{"compound": "HfScZnGa", "space_group": "F-43m", "method": "DFT-HSE06", "V/N [A^3/atom]": 18.3}
{"compound": "D022 NbAl3", "space_group": "I4/mmm", "system": "-1.5% uniaxial strain along [100], other dimensions held", "method": "revTPSS", "density of states within about 0.2 eV of the Fermi energy [states/eV per atom]": 0.157, "average Fermi velocity [10⁵ m/s]": 2.965, "E(ε) − E(0) [meV per atom]": 3.034, "uniaxial stress (tension positive) [GPa]": -4.034}
{"compound": "BaSnF₆", "space_group": "Fm3̄m", "system": "(001)-plane biaxial strain: +1.6%, cell clamped out of plane", "method": "PET-MAD-S 1.6 (machine-learned potential)", "E(ε) − E(0) [meV per atom]": 3.826, "avg. in-plane stress (+ = tension) [GPa]": 1.510}
{"compound": "KTaO₃", "space_group": "R3̄", "method": "DFT-PBEsol", "softest optical mode frequency at q = 0 (negative if unstable) [cm-1]": 94.96, "mean phonon thermal conductivity κph at a temperature of 300 K [W/(m K)]": 3.967, "phonon thermal conductivity perpendicular to the c-axis at 300 K [W/(m K)]": 5.024, "lattice thermal conductivity κL along c at 300 K [W/(m K)]": 1.853, "Tr(κL)/3 at 300 K with zero isotopic mass variance [W/(m K)]": 3.972, "measured": "KTaO3 (Pm-3m): thermal conductivity = 13.1 W/(m K) (300 K)"}
{"compound": "AuNi₃", "space_group": "Pm3̄m", "method": "EAM (force field)", "speed of sound (longitudinal, polycrystalline) [km/s]": 4.116, "transverse wave speed cT in a polycrystalline solid [km/s]": 1.992, "Debye temperature from elastic wave velocities [K]": 288.2}
{"compound": "ZrHfNi₂Ge₄", "space_group": "P4mm", "method": "r²SCAN+rVV10", "heat of formation [eV per atom]": -0.58}
{"compound": "KTaF₆", "space_group": "P4₂/mcm", "method": "DFT-r2SCAN", "total (electronic + ionic) dielectric constant": 7.3}
{"compound": "Cd₂STe", "space_group": "R3̄m", "method": "DFT-PBEsol", "calculated energy gap [eV]": 0.00}
{"compound": "Ba₄CuAuO₄Cl₂", "space_group": "C2/m", "method": "PBEsol+D3(BJ)", "remark": "doubtful: it includes the strain energy of another functional's geometry", "heat of formation [eV per atom]": -2.11}
{"compound": "Ta₂W₂MoN₅", "space_group": "P3m1", "method": "DFT-PBEsol", "heat of formation [eV per atom]": -0.73}
{"compound": "K₂NaTiOF₅", "space_group": "I4mm", "method": "PBEsol+DMFT", "maximum long-time d-shell magnetic moment in the paramagnetic phase [μ_B]": 0.030, "maximum instantaneous local moment of a d shell [μ_B]": 1.107}
{"compound": "ZrTe₂", "space_group": "R3̄m", "system": "-1.2% [112̄0] uniaxial strain", "method": "HSEsol+SOC", "density of states within about 0.2 eV of the Fermi energy [states/eV per atom]": 0.193, "average Fermi velocity [10⁵ m/s]": 4.939}
{"compound": "ScSi₂", "space_group": "P6/mmm", "method": "DFT (LDA)", "softest optical mode frequency at q = 0 (negative if unstable) [cm-1]": 135.4}
{"compound": "YGa₄AlAs₆", "space_group": "P3m1", "method": "r²SCAN+D3(BJ)", "remark": "doubtful", "relative permittivity εr (electronic contribution, averaged over directions)": 10.34, "directionally averaged long-wavelength refractive index": 3.215}
{"compound": "Ta5Al", "space_group": "Cmmm", "method": "DFT-r2SCAN", "V/N [A^3/atom]": 17.6}
{"compound": "K4SiCN4", "space_group": "C2/m", "method": "PET-OMat-S (machine-learned potential)", "heat of formation [eV per atom]": -0.35}